Simulation summary

Within r²SCAN, the (010) surface of LiAg3Pd2H4 (Amm2) (6.9 Å film) is found to have a calculated band gap of 0.00 eV.
Within r²SCAN, cubic CrAu3 (111) (Pm-3m, No. 221) (thickness t = 9.3 Å) (remark: doubtful: it includes the strain energy of another functional's geometry) is found to have a surface energy of 0.96 J/m².
A neutral He interstitial in Li2ZrTeO6 (R3) (40-atom cell) was studied in PBEsol, where its largest shift of a host atom equals 0.189 Å.
Heusler MnFe2Al was studied in r²SCAN (remark: not the ground state), where its density of states within about 0.4 eV of the Fermi level equals 0.977 states/eV per atom, its spin polarisation near the Fermi level equals -45.16 % and its largest spin moment on one atom equals 2.704 μB.
Within LDA, the point defect Ga_P⁰ in monoclinic GaAl3As2SbP (Pm, No. 6) (32-atom supercell, referenced to the pure elements) (remark: doubtful: it includes the strain energy of another functional's geometry) is found to have a formation energy of 2.43 eV.
orthorhombic CrB (chromium monoboride) (Cmcm, No. 63) was studied in revTPSS, where its density of states within about 0.4 eV of the Fermi level equals 0.673 states/eV per atom.
Within PBEsol, cubic Li2MgTl (110) (Fm-3m, No. 225) (thickness t = 9.4 Å) is found to have a surface energy of 0.66 J/m².
The (11-20) surface plane of hexagonal TiAs (titanium arsenide) (P63/mmc, No. 194) (thickness t = 5.5 Å) was studied in PW91, where its density of states within about 0.2 eV of the Fermi level equals 0.672 states/eV per atom.
Within r²SCAN+rVV10, orthorhombic MgZnO2 (010) (Pmc21, No. 26) (thickness t = 11.2 Å) is found to have a calculated smallest direct gap of 2.155 eV. In the lab, MgZnO2 (alloy, P63mc) shows a band gap of 4.5 eV (film).
Within r²SCAN, ilmenite-type magnesium metastannate is found to have a calculated band gap of 3.50 eV. When MgSnO3 (phase not stated) is measured, the optical gap is 3.38 eV (film, direct allowed, spray-deposited from 1:1 Mg:Sn solution, annealed at 500 C, Tauc plot).
Within PET-OMat-S (machine-learned potential), the point defect V_Si⁰ (site 2 of 2) in tetragonal GeSi5N8 (I-4, No. 82) (28-atom supercell, referenced to the pure elements) is found to have a formation energy of 9.72 eV.
Within PBEsol, a two-dimensional crystal of Mo3WS8 is found to have an electron affinity of 4.08 eV.
The (110) surface plane of tetragonal SrN2 (strontium diazenide) (I4/mmm, No. 139) (thickness t = 13.6 Å) was studied in PET-OMAD-S (machine-learned potential), where its surface energy equals 0.33 J/m².
rhombohedral TiCrC2 (11-20) (R-3m, No. 166) (thickness t = 7.3 Å) was studied in r²SCAN (remark: doubtful), where its density of states within about 0.2 eV of the Fermi level equals 0.535 states/eV per atom.
Within PBEsol, CoRu (P4/mmm) is found to have a lattice constant a of 2.556 Å, a lattice constant c of 3.589 Å, a density of 11.33 g/cm³, a mean distance to the nearest neighbour of 2.547 Å and a shortest distance between two atoms of 2.547 Å.
The (100) surface plane of tetragonal NaFeAs (sodium iron arsenide) (P4/nmm, No. 129) (thickness t = 9.8 Å) was studied in MACE-MPA-0 (machine-learned potential), where its surface energy equals 0.68 J/m².
Within LDA, F substituting for O (site 8 of 10) in Ta3NbO10 (Pm) (10% F) is found to have a lattice constant a of 3.811 Å, a lattice constant b of 3.836 Å, a lattice constant c of 13.11 Å, a mean distance from the doped site to its 2 nearest neighbours of 2.044 Å and a change in volume per atom of 1.381 %.
Within PET-OMAD-S (machine-learned potential), the (001) surface of MgO (Fm-3m) (4.2 Å film) is found to have a surface energy of 0.99 J/m². As measured, it has a surface energy of 1.2 J/m² ((001) face, extrapolated to 0 K).
Within PET-OMat-S (machine-learned potential), InGaAlP3 (P3m1) is found to have a volume of 22.6 Å³ per atom.
rhombohedral MgZnSe2 (11-20) (R3m, No. 160) (thickness t = 6.1 Å) was studied in PBE0@PBE, where its calculated band gap equals 3.97 eV.
Within revPBE, a sheet of Sb2STe2 (remark: doubtful) is found to have an electron affinity of 4.74 eV.
Within rigid-ion Morse (force field), monoclinic SnGeSi4O12 (C2, No. 5) is found to have a bulk modulus of 30 GPa.
Within PBE, hcp nickel (0001) (thickness t = 10.2 Å) is found to have a surface energy of 1.84 J/m². In experiments on Ni (Fm-3m), the mean surface energy is 1.86 J/m².
Within PBE+D3(BJ), tetragonal BaSr3F4Cl4 (I4mm, No. 107) (remark: doubtful: it includes the strain energy of another functional's geometry) is found to have an energy of mixing from BaFCl and SrFCl in the P4/nmm structure of 10.21 meV/atom.